DFT results

Task: estimate the HLE17 result for ZnP2 [Pna21] (remark: doubtful).
Answer: hole conductivity effective mass (directional harmonic mean) 0.710 m0
Measurements on ZnP2 (P21/c) find a hole mass of 4.27 m_e (along a, exciton reflectivity and transmission spectra).

Task: estimate the MACE-MPA-0 (machine-learned potential) result for orthorhombic AgAlCoCu [No. 47].
Answer: E<sub>form</sub> -0.01 eV atom⁻¹

Task: estimate the r²SCAN result for cubic CdO<sub>6</sub>Sr<sub>2</sub>W (remark: doubtful).
Answer: hole conductivity effective mass (directional harmonic mean) 0.626 m0

Q: What does rVV10 give for triclinic C<sub>4</sub>H<sub>10</sub>O [No. 1] (3 GPa)?
A: The unit-cell parameter a is 4.807 Å, the unit-cell edge length b is 5.083 Å, the c is 8.235 Å, the ρ<sub>calc</sub> is 1.279 g/cc, the average nearest-neighbor distance ⟨d<sub>NN</sub>⟩ is 1.085 Å and the minimum first-shell distance around C is 1.094 Å.
Experiment gives C4H10O (P1) a = 5.101, b = 5.531, c = 9.032 Å (110 K, powder X-ray diffraction, on the paper's own axes).